First-principles data

Crystal, Space group, System, Functional, Volume [Å³ per atom], lab value
FeAl, Pm-3m, +2% uniaxial strain along [001], DFT-PBE, 12.0, unstrained FeAl (Pm-3m): volume 12.32 Å³/atom (diffraction)
ZrW2, Fd-3m, uniaxial [111] strain of -1.2%, EAM (force field), 18.4, unstrained ZrW2 (Fd-3m): volume 18.51 Å³/atom (diffraction)
BaSrRu2O6, Amm2, uniaxial [100] strain of +1.6%, SevenNet-l3i5 (machine-learned potential), 13.2, -
Ni, Fm-3m, -, revPBE, 11.1, volume 10.94 Å³/atom (diffraction)